DFT results

SSeW, two-dimensional crystal, +0.75% uniaxial strain along a shortest lattice vector / WC / calculated minimum direct energy gap 1.837 eV
LaLuO6Sc2 (P-3m1), +1% biaxial strain in the (0001) plane / DFT-LDA / calculated minimum direct energy gap 2.985 eV
HfO4Si (C2), at 4 GPa / r2SCAN meta-GGA / calculated minimum direct energy gap 5.845 eV
PbSnCl4, sheet, on the lattice of PbSnBr4 / DFT-LDA / calculated minimum direct energy gap 2.692 eV
AlGa2N4Y (I-4), +1.6% uniaxial strain along [001] / mBJ / calculated minimum direct energy gap 3.717 eV
OsSb2 (Pnnm), -1% uniaxial strain along [100] / HSE06@PBE / calculated minimum direct energy gap 1.331 eV
MgPbSeTe (P3m1) / GW (G0W0 from PBE) / calculated minimum direct energy gap 1.941 eV
Ca2SnGeF8 (P4mm) / vdW-DF-C09 / calculated minimum direct energy gap 3.787 eV
O4SiSn (Cmmm) / HSE06 hybrid DFT / calculated minimum direct energy gap 4.011 eV
GeHfO6Si (P2) / HSE06 hybrid DFT / calculated minimum direct energy gap 6.329 eV
Pb2SSe, two-dimensional crystal / RPBE / calculated minimum direct energy gap 1.589 eV
BiRbTe2 (P63/mmc) / GGA-PBEsol / calculated minimum direct energy gap 1.272 eV
BaO6PbZr2 (Amm2), -2.4% biaxial strain in the (001) plane / HSE06@PBE / calculated minimum direct energy gap 5.084 eV
MgO4Zn3 (Amm2), -3% uniaxial strain along [010], other dimensions held / HSE06@PBE / calculated minimum direct energy gap 3.027 eV [experiment: Mg0.25Zn0.75O (alloy, wurtzite, P63mc): band gap 3.8 eV (film, 300 K, optical absorption)]
GeSeSnTe (R3m), -0.5% biaxial strain in the (11-20) plane / PBE0@PBE / calculated minimum direct energy gap 1.042 eV
AlN, +2.25% shear strain between [1-100] and [0001] / GW (G0W0 from PBE) / calculated minimum direct energy gap 5.623 eV [experiment: unstrained AlN (2H, P63mc): band gap 6.2 eV (direct)]
rutile-type Br2Ca, +2% uniaxial strain along [110] / HSE06@PBE / calculated minimum direct energy gap 5.787 eV
Hf3SSe5, two-dimensional crystal, +1.6% biaxial strain in its plane / HSE06@PBE / calculated minimum direct energy gap 2.509 eV
Al7BN8 (Pm) / PBEsol0 / calculated minimum direct energy gap 5.900 eV
MoSSe (P63mc) / GW (G0W0 from PBE) / calculated minimum direct energy gap 1.981 eV
GeO2Pb (Cmc21) / SCAN / calculated minimum direct energy gap 2.007 eV
NaMgF3 (Pnma), +4.5% uniaxial strain along [100] / HSE03 / calculated minimum direct energy gap 8.780 eV
MgSe2Zn (R3m), at 1.5 GPa / HSE06@PBE / calculated minimum direct energy gap 2.747 eV
Cl3Sc (R-3), +1.5% biaxial strain in the (0001) plane / HSE06+D3(BJ) / calculated minimum direct energy gap 5.383 eV
TiO2 (P42/nmc) / GW (G0W0 from PBE) / calculated minimum direct energy gap 3.888 eV [experiment: TiO2 (anatase, I41/amd): smallest direct gap 3.5 eV]
F2INaO2 (Cmcm) / DFT-LDA / calculated minimum direct energy gap 4.250 eV
F4NaSc (R-3m) / r2SCAN meta-GGA / calculated minimum direct energy gap 6.862 eV
Al3La2LuO9 (Cmmm), at 6 GPa / r2SCAN meta-GGA / calculated minimum direct energy gap 4.173 eV
AgIO3 (P63) / HSE06@PBE / calculated minimum direct energy gap 3.560 eV [experiment: AgIO3 (Pca21): band gap 3.4 eV (approximate value)]
MgSSeZn (P3m1) / HSE06@PBE / calculated minimum direct energy gap 2.636 eV
MgCdZn2S4 (Amm2), +2.4% biaxial strain in the (010) plane / TPSS / calculated minimum direct energy gap 1.913 eV
Cl2IRb3 (P-6m2) / WC / calculated minimum direct energy gap 3.603 eV